Computed values

hybrid DFT (HSE06) gives Hg4CdS3Se2 [R3m] (at the lattice parameters of Pb4CdS3Se2) a theoretical smallest valence-to-conduction band gap at the same k-point of 0.627 eV.
DFT-PBEsol gives TaCo [P4/nmm] a DOS within ~0.2 eV of EF of 1.217 states/eV per atom and a mean Fermi speed of 2.668 10⁵ m/s.
hybrid DFT (HSE06) gives orthorhombic antiperovskite Ca3SiO [Pnma] a theoretical bandgap energy of 0.7 eV. In the lab, it shows a band gap of 0.87 eV (powder, diffuse reflectance).
HSEsol gives Ti6C3S2 [C2/m] (+1% biaxial strain in the (100) plane) a cell volume per atom of 13 Å³/atom.
SevenNet-0 (machine-learned potential) gives Ti3HfMn4 [Fmmm] (remark: without LO-TO splitting) a top zone-centre optical mode of 264 cm^-1.
HISS+SOC gives V5Pb [Cmmm] a DOS within ~0.2 eV of EF of 0.432 states/eV per atom.
DFT (r2SCAN) predicts that Zr4TiIn5 [P4/mmm] has a ρ_calc of 7.670 g/cm³, a mean distance to the closest neighbouring atom of 3.078 angstrom, an a-axis length of 3.112 angstrom, a c-axis lattice parameter of 22.07 angstrom and an avg. 1NN shell distance (In site) of 3.194 angstrom.
hybrid DFT (HSE06) predicts that Mo3WO12 [Cm] (+3% biaxial strain in the (001) plane) has a theoretical smallest valence-to-conduction band gap at the same k-point of 3.443 eV.
DFT (r2SCAN) gives Pb7STe6 [C2/m] (-0.5% (001) biaxial strain) a harmonic average of the effective mass of holes over crystal directions of 0.133 m_0, an energy relative to the unstrained structure of 0.470 meV atom⁻¹ and a direction-averaged in-plane stress σip (positive for tension) of -0.431 GPa.
r2SCAN+rVV10 gives C22F14 [P21/c] (-2% (010) biaxial strain) a conduction-band effective mass of 1.91 m_0.
MS2 gives Rb3CoH6 [Fm-3m] a conduction-band effective mass of 0.79 m_0.
hybrid DFT (HSE06) gives Cu2SiSe3 [P21/c] (+1.5% (001) biaxial strain) a theoretical smallest valence-to-conduction band gap at the same k-point of 2.037 eV.